First-principles data

GaInSSe in P3m1, no. 156, under biaxial strain of +3.6% in the (0001) plane; r2SCAN+D4; atomic volume 26.7 Å³ per atom
BP in P6̄m2, no. 187; WC; atomic volume 10.3 Å³ per atom [observed: BP (F-43m): volume = 11.68 Å³/atom (diffraction)]
PdSr₂O₃ in Immm, no. 71; PBE; atomic volume 15.5 Å³ per atom [observed: volume = 15.10 Å³/atom (diffraction)]
ScTaO4 in Cmc21; PBEsol; atomic volume 12.6 Å³ per atom
AlNi₂Sb in P4mm, no. 99; MACE-MPA-0 (machine-learned potential); atomic volume 15.0 Å³ per atom
In₅Ni₆Pd in Imm2, no. 44; PBEsol; atomic volume 16.3 Å³ per atom
AlCuAg in P3m1, no. 156, -1.2% uniaxial deformation along [0001]; EAM (force field); atomic volume 15.3 Å³ per atom
VTiO₄ in I4̄m2, no. 119; PBE; atomic volume 11.3 Å³ per atom